Computed values

Sn3S2Se4 (Cm), +0.5% biaxial strain in the (001) plane
functional: DD-r2SCANH
computed band gap: 1.68 eV

FrK$_4$Br$_5$ (Immm, no. 71)
functional: HSEsol
computed band gap: 5.06 eV

zinc-blende BeO
functional: rMS-RPBEl
computed band gap: 7.29 eV
measured: BeO (P63mc): band gap = 10.59 eV (ground-state structure, not zinc-blende)

CuAuSb$_4$ (Fdd2, no. 43)
functional: HSE06 hybrid DFT
computed band gap: 0.00 eV

rock-salt InTe, under +4.5% shear between [001] and [110]
functional: r2SCAN meta-GGA
computed band gap: 0.00 eV
measured: unstrained InTe (tetragonal TlSe-type, I4/mcm): band gap = 0.4 eV (77 K, scanning tunnelling spectroscopy)

Nb$_2$ZnC (P6$_3$/mmc, no. 194)
functional: HSE06 hybrid DFT
computed band gap: 0.00 eV

Sc$_2$Se$_3$ (Pnma, no. 62), +4.5% (001) biaxial strain
functional: AM05
remark: doubtful: the gap is so narrow that the bands may be crossed or inverted
computed band gap: 0.08 eV
measured: unstrained Sc2Se3 (Fddd): band gap = 2.13 eV

Cd$_5$S$_2$Te$_3$ (I$\bar{4}$m2, no. 119)
functional: SCAN+rVV10
computed band gap: 0.88 eV

CaAuGe (P6$_3$/mmc, no. 194), constrained to the CaPtGe lattice
functional: HISS+SOC
computed band gap: 0.00 eV

B$_2$Al$_4$AsSb$_5$ (P3m1, no. 156)
functional: optB88-vdW
computed band gap: 0.00 eV

Cd$_5$MgS$_4$TeSe (Pm, no. 6)
functional: HSE06 hybrid DFT
computed band gap: 1.49 eV

inverse Heusler Fe$_2$CoSi (F$\bar{4}$3m, no. 216)
functional: SCAN
computed band gap: 0.00 eV